Calculated properties

In experiments on Zr (Im-3m), the volume is 23.72 Å³/atom (diffraction).
Q: What does PET-MAD-S 1.6 (machine-learned potential) give for Zr (Fm-3m)?
A: The mean atomic volume is 23.6 A^3/atom.

Q: What does r2SCAN meta-GGA give for Sc5InN6 (C2/m, No. 12)?
A: The a is 10.15 Å, the lattice parameter b is 4.535 Å, the cell parameter along the c axis is 6.420 Å, the ρ_calc is 5.020 g/cm^3, the ⟨dNN⟩ is 2.235 Å and the interaxial angle β in the conventional cell is 108.5 degrees.

Measurements on the (10-10) surface of GaN (P63mc) find an electron affinity of 4.06 eV ((10-10) face, scanning tunnelling spectroscopy in vacuum).
Task: estimate the PW91 result for a (10-10) slab of wurtzite GaN (thickness t = 5.6 Å).
Answer: electron affinity 4.00 eV

Task: estimate the HSE06@PBE result for a sheet of SnHgSe2 (Cm) (2 layers).
Answer: ionization potential 5.78 eV

Task: estimate the rev-vdW-DF2 result for a Sb-for-Se substitution (next to 1 Mo and 2 W) in TaWMo2Se8 (Pmm2, No. 25) (site fraction 1/16) (remark: doubtful).
Answer: density of states N(E) averaged over approximately EF ± 0.4 eV 0.421 states/eV per atom

Q: What does r2SCAN+rVV10 give for the (110) surface of zircon-type ScPO4 (I41/amd) (7.0 Å film)?
A: The electron affinity is 3.46 eV.

Task: estimate the PBE+D3 result for a (0 1 0) slab of BaCa2F6 (Immm, No. 71) (thickness t = 11.7 Å) (remark: doubtful: it includes the strain energy of another functional's geometry).
Answer: γ_surf 0.96 J m⁻²

Q: What does GGA-PBEsol give for a (1 1 0) slab of Heusler ScCu2In (thickness t = 6.7 Å)?
A: The ⟨dNN⟩ is 2.705 Å, the separation of the film's two opposite outermost atomic planes is 4.486 Å and the closest atom–atom distance is 2.695 Å.

Task: estimate the PET-OMAD-S (machine-learned potential) result for NbW4 (I4/mmm) (remark: without LO-TO splitting).
Answer: highest phonon wavenumber at q = 0 (without LO–TO splitting) 231 cm-1

Task: estimate the PET-OMat-S (machine-learned potential) result for Ni2GeSi (Pmc21, No. 26).
Answer: frequency of the lowest Γ-point optical mode (negative values denote imaginary frequencies) 121.0 cm-1

Task: estimate the PW91 result for K4Pb2P2BrCl (Immm, No. 71) (remark: doubtful: the k-mesh, or the interpolation on it, may be too coarse).
Answer: mean atomic volume 35.6 A^3/atom

Q: What does GGA-PBEsol give for ScGaN2 (P4/mmm, No. 123)?
A: The a is 3.082 Å, the cell parameter along the c axis is 4.391 Å, the ρ_calc is 5.682 g/cm^3, the ⟨dNN⟩ is 2.179 Å and the average distance from Ga to its 6 nearest neighbors is 2.185 Å.

Q: What does PET-OMat-S (machine-learned potential) give for a (1 1 1) slab of C (Fd-3m, No. 227) (H-terminated 4.1 Å slab)?
A: The γ (relative to bulk and molecular H2) is -1.001 J m⁻².

Q: What does GGA-PBEsol give for Zr4CN3 (C2/m, No. 12)?
A: The ΔHf is -1.74 eV per atom.

Task: estimate the MACE-MPA-0 (machine-learned potential) result for a neutral Ga vacancy defect (next to 1 As and 3 P) in In3Ga2P2As3 (R3m, No. 160) (30-atom supercell, referenced to the pure elements).
Answer: defect formation energy 2.53 eV

Task: estimate the MACE-MPA-0 (machine-learned potential) result for Pb3SnTe3S (P4/mmm, No. 123).
Answer: C44 12.11 GPa, highest phonon frequency at q = 0 for the cell used in the calculation 202.6 cm-1, Poisson's ratio from the Hill-averaged bulk and shear moduli 0.278, aggregate compressional wave velocity VP 3.027 km s⁻¹, isotropic aggregate VS 1.679 km s⁻¹ and ΘD (elastic) 173.4 K